DFT results

crystal & space group & case & lab value & method & remark & result \\
\hline
orthorhombic Ga$_{2}$MgTe$_{4}$ & Fmm2 & - & - & revTPSS & - & calculated bandgap energy 0.70 eV \\
rhombohedral AlCr$_{2}$LuO$_{6}$ & R3 & keeping the ScCr$_{2}$AlO$_{6}$ lattice & - & HSE & - & calculated bandgap energy 4.34 eV \\
cubic AlCuAgMn & F$\bar{4}$3m & (001) biaxial strain, ε = -1% & - & GGA-PBEsol & - & calculated bandgap energy 0.00 eV \\
hexagonal Ni$_{2}$Ge & P6$_{3}$/mmc & +0.8% uniaxial deformation along [11$\bar{2}$0] & - & LDA & - & DOS within ~0.2 eV of E$_{F}$ 0.620 states/eV per atom \\
monoclinic AsS$_{2}$ & C2/m & +2% uniaxial deformation along [010] & - & DSH & - & calculated bandgap energy 1.53 eV \\
tetragonal CoNi$_{6}$Si$_{7}$ & P4/mmm & - & - & MACE-MPA-0 (machine-learned potential) & - & lowest zone-centre optic mode frequency (negative when imaginary) 37.18 1/cm \\
LaIrSbO6 & P312 & - & - & SCAN & - & total magnetic moment per atom 0.11 μ_B/atom \\
trigonal ScAgS$_{2}$ & P3m1 & - & - & GGA-PBEsol & - & bulk elastic modulus 80 GPa \\
hexagonal AlN & P6$_{3}$/mmc & - & AlN (P63mc): volume 10.43 Å³/atom (diffraction) & LDA & - & volume 14.8 Å3/atom \\
tetragonal Mn$_{2}$GeSe$_{4}$ & I$\bar{4}$2m & -2.4% uniaxial deformation along [001] & - & GGA-PBEsol & doubtful & harmonic mean of the directional hole effective masses 2.224 mₑ \\
tetragonal Al$_{7}$PSb$_{6}$ & I$\bar{4}$m2 & - & - & CAM-B3LYP & doubtful: the k-mesh, or the interpolation on it, may be too coarse & calculated minimum direct band gap 5.982 eV \\
VSb3Se8 & R-3m & - & - & rev-vdW-DF2 & - & volume 25.8 Å3/atom \\